Computed values

Compound, Symmetry, lab value, Method, V/N [Å3/atom]
Ta2Rb3AsS11, Cc, "volume 25.67 Å³/atom (100 K, diffraction)", HSE06, 28